Experiment gives CdSiO3 (P21/c) a volume of 12.62 Å³/atom (293 K, diffraction).
Task: estimate the SevenNet-0 (machine-learned potential) result for cadmium metasilicate (CdSiO3) in R-3.
Answer: volume 11 Å³/atom

Q: What does DFT-LDA give for Be2TeSe in Cmmm?
A: The volume is 20 Å³/atom.

Q: What does LAK give for barium scandium oxide (BaSc2O2) in I4/mmm?
A: The volume is 26 Å³/atom.

Q: What does PET-OMAD-S (machine-learned potential) give for the Sr-Au-Ga compound SrAu3Ga2 in P6/mmm?
A: The volume is 20 Å³/atom.